First-principles data

We ran DFT-PBEsol on beryllium (P63/mmc, hexagonal) and found that its mean atomic volume is 7.8 Å^3/atom. Measurements on it find a volume of 8.11 Å³/atom (diffraction).